Computed values

r2SCAN meta-GGA predicts that Ga2SnO4 (Ama2) (ISPIN = 1) has a formation energy of -1.78 eV/atom.
r2SCAN meta-GGA predicts that Cu5Zn2Ga (I4/mmm) has a formation energy of -0.09 eV/atom.
r2SCAN meta-GGA gives KBa4Nb3S12 (P-1) a formation energy of -1.74 eV/atom.
r2SCAN meta-GGA predicts that ReO3 (P6_322) has a formation energy of -1.69 eV/atom. Experiment gives ReO3 (Pm-3m) a formation enthalpy of -588.6 kJ/mol (Knudsen effusion with mass spectrometry).
r2SCAN meta-GGA gives LiCoNiAl4 (P4/mmm) a formation energy of -0.37 eV/atom.
r²SCAN+rVV10 predicts that CsCaCl3 (I4/mcm) has a formation energy of -2.69 eV/atom.
r2SCAN meta-GGA predicts that half-Heusler LiGaSn has a formation energy of -0.31 eV/atom.
DFT (PBEsol) predicts that Li2TlIn (Fm-3m) has a formation energy of -0.28 eV/atom.
r2SCAN meta-GGA gives Cs8Zr4SbF21 (P1) a formation energy of -3.45 eV/atom.
r2SCAN meta-GGA gives RbAsF6 (R-3) a formation energy of -2.65 eV/atom.
r²SCAN+rVV10 predicts that Li4CdSb2 (R3m) has a formation energy of -0.61 eV/atom.
r²SCAN+rVV10 gives CaHSeI (P63mc) a formation energy of -1.24 eV/atom.